Formula; Space group; Case; Method; Remark; E_f [eV per atom]; measured
Pt2Al3; P-3m1, trigonal; -; DFT-r2SCAN; -; -1.1; formation enthalpy -475 kJ/mol (quoted from the de Boer and Pretorius compilations)
CsRbPb2I6; P4/mmm; -; RPBE; doubtful: it includes the strain energy of another functional's geometry; -1.0; -
Zn2SiGeAs4; Pc, monoclinic; -; MACE-MPA-0 (machine-learned potential); -; -0.2; -
VMoSeTe3; P-3m1, trigonal; -; rev-vdW-DF2; -; -0.4; -
K2PtCl6-type Rb2TiCl6; -; -; DFT-r2SCAN; -; -2.1; formation enthalpy -1778 kJ/mol (powder, 298.15 K, National Bureau of Standards evaluation of solution calorimetry and decomposition pressures)
PtWSe4; P2/m; -; PET-OMat-S (machine-learned potential); doubtful: it includes the strain energy of another functional's geometry; -0.2; -
TaWSi2C4; P3m1; -; SCAN; doubtful: it includes the strain energy of another functional's geometry; 0.1; -
GaB3N2As2; Pmm2; -; DFT (LDA); doubtful: it includes the strain energy of another functional's geometry; 0.1; -
In4Se3S; P-3m1; P-3m1 order with 17% unlike pairs; PET-OMAD-S+D3(BJ) (machine-learned potential); -; -0.5; -
AgAs3; Pm-3m; -; PET-MAD-S 1.6 (machine-learned potential); -; 0.6; -
BaSrHfNbO6; F-43m; -; SCAN; -; -3.4; -
Ba2ZrTiO6; P4/mmm, tetragonal; -; DFT-PBE; -; -3.2; -
LiNbO2S; Cc, monoclinic; -; DFT-r2SCAN; doubtful: it includes the strain energy of another functional's geometry; -2.2; -
SnSi4C3Ge2; P3m1, trigonal; -; DFT-r2SCAN; doubtful: it includes the strain energy of another functional's geometry; 0.1; -
Ba2HfPbO6; P4/mmm, tetragonal; -; DFT-r2SCAN; -; -2.8; -
MgAu3; Pm-3m, cubic; -; DFT-PBEsol; -; -0.4; -